Simulation summary

crystal & symmetry & case & theory & remark & highest phonon wavenumber at q = 0 (without LO–TO splitting) [1/cm] & measured \\
\hline
Al3AsSb2 & I-4m2, no. 119 & - & PET-OMAD-S+D3(BJ) (machine-learned potential) & without LO-TO splitting & 355 & - \\
Ti4O & Pm-3m & - & GGA-PBEsol & without LO-TO splitting & 585 & - \\
SrAgO2 & P4/mmm & +1.6% uniaxial strain along [001], other dimensions held & HISS & without LO-TO splitting & 575 & - \\
alpha-silver gallate & - & -1% strain applied along the [11-20] axis & r2SCAN meta-GGA & without LO-TO splitting & 673 & unstrained AgGaO2 (3-layer polytype, R-3m): highest zone-centre phonon = 674 cm⁻¹ (powder, Raman) \\